formula  space group  case  lab value  method  remark  result
Zr4Pt2NiPd  P1  -  -  PBEsol  -  N(E) within ~0.4 eV of EF 0.804 states/eV per atom
Al₇P₂As₃Bi₂  R3m  -0.8% equibiaxial strain in (0001)  -  PBEsol  -  N(E) within ~0.4 eV of EF 0.103 states/eV per atom; strain energy 1.354 meV/atom; mean in-plane normal stress in the tension-positive convention -1.064 GPa
ZrTi₅S₈  Cmmm  +1.5% strain applied along the [001] axis  -  GFN1-xTB (tight binding)  -  N(E) within ~0.4 eV of EF 2.969 states/eV per atom
IrRh₂Pt₁₂  I4/m  P = 10 GPa  -  PBEsol  -  N(E) within ~0.4 eV of EF 1.456 states/eV per atom
MnCo₄Te₆  R3̄  -3% equibiaxial strain in (0001)  -  GAM  not the ground state  N(E) within ~0.4 eV of EF 0.760 states/eV per atom; spin polarization around the Fermi energy -5.50 %; highest spin moment of any atom 3.327 μB
SnGe₁₁  C222  -0.5% equibiaxial strain in (010)  -  rVV10  -  N(E) within ~0.4 eV of EF 0.052 states/eV per atom
La2Pt8NiPd  P6/mmm  +2% biaxial strain in the (10-10) plane  -  PBEsol  -  N(E) within ~0.4 eV of EF 0.742 states/eV per atom; strain energy 13.58 meV/atom; mean in-plane normal stress in the tension-positive convention 5.840 GPa
CrCoPt₆  P4mm  -2% equibiaxial strain in (001)  -  r2SCAN+rVV10  -  N(E) within ~0.4 eV of EF 0.979 states/eV per atom; highest spin moment of any atom 3.201 μB
VAu₄  C2/m  +3% equibiaxial strain in (100)  unstrained VAu4 (I4/m): ordered moment = 1 μB (for V, pulsed-field magnetization)  LDA  -  N(E) within ~0.4 eV of EF 0.814 states/eV per atom; highest spin moment of any atom 2.159 μB
NbPt₃  P2₁/m  -2.4% equibiaxial strain in (010)  -  PBEsol  -  N(E) within ~0.4 eV of EF 0.508 states/eV per atom; strain energy 29.22 meV/atom; mean in-plane normal stress in the tension-positive convention -12.59 GPa
GeIn₄STe₆  P3̄m1  under biaxial strain of -3% in the (0001) plane, other dimensions fixed  -  WC  -  N(E) within ~0.4 eV of EF 0.343 states/eV per atom
hexagonal VB₂  -  -  -  WC  -  N(E) within ~0.4 eV of EF 0.400 states/eV per atom
CuSnF6  P-31c  -  -  r2SCAN+rVV10  doubtful: the average over energy may be far from the value at the Fermi level itself, and can even change the other way  N(E) within ~0.4 eV of EF 0.332 states/eV per atom
Nb₂WReTe₈  Pmm2  -  -  rVV10  -  N(E) within ~0.4 eV of EF 0.592 states/eV per atom; Voigt–Reuss–Hill shear modulus 23.13 GPa; Young's modulus (Voigt–Reuss–Hill average) 58.01 GPa; Poisson's ratio (Voigt–Reuss–Hill average) 0.254
Hf2NbSnS8  P2/m  -1% uniaxial strain along [001]  -  HSE06+D3(BJ)  -  N(E) within ~0.4 eV of EF 0.181 states/eV per atom; strain energy 0.813 meV/atom; uniaxial stress σ (positive in tension) -1.393 GPa
Hf3MnPd12  P4/mmm  +3% shear strain between [001] and [110]  -  PBEsol  -  N(E) within ~0.4 eV of EF 0.373 states/eV per atom; spin polarization around the Fermi energy 14.72 %; strain energy 4.954 meV/atom; shearing stress 3.474 GPa